compound, symmetry, system, observed, method, remark, result
Mn8Co10NiPd, No. 139, at 7.5 GPa, -, mBEEF, -, N(E) within ~0.4 eV of E_F 0.757 states/eV per atom; spin polarisation of the electronic states near the Fermi level 41.31 %; largest atomic spin magnetic moment 2.993 Bohr magnetons
IrNiCu2, No. 12, -, -, SCAN+rVV10, doubtful: it includes the strain energy of another functional's geometry, E_form 0.1 eV per atom
Co2Ag2Ir3, Cm, -, -, DFT-LDA, -, magnetic moment per atom 0.5 μ_B/atom
TeSe, No. 194, -, -, RPA@r2SCAN, doubtful: it includes the strain energy of another functional's geometry, total-energy difference E − E_P1 256.3 meV/atom
CsUTiTe5, No. 51, +2.4% biaxial strain in the (001) plane, -, HSEsol, -, magnetic moment per atom 0.3 μ_B/atom
ZnN6, No. 5, +0.8% biaxial strain in the (010) plane, -, HSE06+BSE, -, E_B of the lowest-lying direct exciton 2.603 eV; E_opt (first bright exciton) 4.184 eV
InAlSe3, No. 36, +3% biaxial strain in the (010) plane, -, DD-RSH-CAM, -, calculated band gap 2.0 eV
TaSe5, Cmcm, at 1.5 GPa, -, HSE06+D3(BJ), -, volume 22 Å^3/atom
ordered In0.75Al0.25P0.5Sb0.5, No. 38, -, -, r²SCAN, -, cell parameter a 4.346 Å; length of lattice vector b 8.616 Å; unit-cell parameter c 12.28 Å; mass per unit volume 4.891 g/cc; mean distance to the closest neighbouring atom 2.572 Å; shortest center-to-vertex distance in the P coordination polyhedron 2.441 Å
C9H7N5, No. 2, at 4.5 GPa, -, HSE06+D3, -, cell parameter a 5.402 Å; length of lattice vector b 6.656 Å; unit-cell parameter c 10.63 Å; mass per unit volume 1.734 g/cc; mean distance to the closest neighbouring atom 1.159 Å; shortest center-to-vertex distance in the H coordination polyhedron 1.076 Å
Fe3Pt2Ni, C2/m, at 9 GPa, -, vdW-DF-C09, -, magnetic moment per atom 1.6 μ_B/atom
SrAu3, No. 166, -, -, v2-sregTM, -, N(E) within ~0.2 eV of E_F 0.315 states/eV per atom; average Fermi velocity 7.785 10⁵ m/s
ScNbO4, No. 15, -, "ScNbO4 (monoclinic wolframite-type, P2/c): band gap = 4.8 eV (powder, UV-vis diffuse reflectance)", DD-RSH-CAM, -, calculated E_g (direct) 5.964 eV
RbIBr6, No. 166, -, -, r²SCAN, -, E_form -0.7 eV per atom
Ir7Sn, No. 225, -, -, SG4, -, B_0 346 GPa
C6Cl2N2S4, P21/c, at 6 GPa, "C6Cl2N2S4 (P21/c) at ambient pressure: volume = 16.90 Å³/atom (293 K, diffraction)", r2SCAN+D3(BJ), -, volume 14 Å^3/atom
MnBeSe2, No. 115, spins up-up-down, -, GGA-PBEsol, -, mean distance to the closest neighbouring atom 2.317 Å
Na3TaF8, No. 15, -2% biaxial strain in the (100) plane, -, GW (G₀W₀@PBE), -, calculated band gap 9.1 eV
La3BiSe2, P-3m1, at 1 GPa, -, r²SCAN, -, N(E) within ~0.2 eV of E_F 0.472 states/eV per atom
PtAgF6, No. 148, -, -, DFT-LDA, -, N(E) within ~0.2 eV of E_F 0.958 states/eV per atom
MgZn3Hg2S2Se4, Cm, -, -, r²SCAN, -, direction-averaged hole mass m_h (harmonic mean) 0.296 m_e
ZrNbV4, No. 8, -, -, PET-OMAD-S (machine-learned potential), without LO-TO splitting, ω_max(Γ) 321 cm⁻¹
Hg5CrNi2O8, No. 123, -, -, HSEsol, -, largest atomic spin magnetic moment 2.578 Bohr magnetons
ordered Co2FeSi0.75Ge0.25, No. 221, -, -, r²SCAN, -, volume 11 Å^3/atom